[HSE06+D3(BJ)] ScGaAl2O6 in Cm: calculated band gap = 5.68 eV
[optB86b-vdW] SrCaTi2O6 in R3m, on the lattice of BaCaTi2O6: calculated band gap = 2.36 eV
[HSE06@PBE] Ga2AlB3N6 in P3m1: calculated band gap = 4.06 eV
[GW (G0W0 from PBE)] cubic perovskite potassium niobate, +2.25% shear strain between [001] and [110]: calculated band gap = 2.46 eV
[HSE] Li2GeMoSe6 in R-3: calculated band gap = 0.00 eV
[r2SCAN0] 3R-molybdenum diselenide, +0.75% biaxial strain in the (0001) plane: calculated band gap = 1.94 eV; vs experiment: MoSe2 (R3m): optical gap = 1.54 eV (nanostructure, 1 layer, photoluminescence)
[r²SCAN] ordered Cd0.5Zn0.5O in Cm: calculated band gap = 0.44 eV
[HSE06@PBE] ordered Mg0.25Zn0.75O in Pm, +1.5% shear strain between [100] and [001]: calculated band gap = 3.00 eV; vs experiment: Mg0.25Zn0.75O (alloy, wurtzite, P63mc): band gap = 3.8 eV (film, 300 K, optical absorption)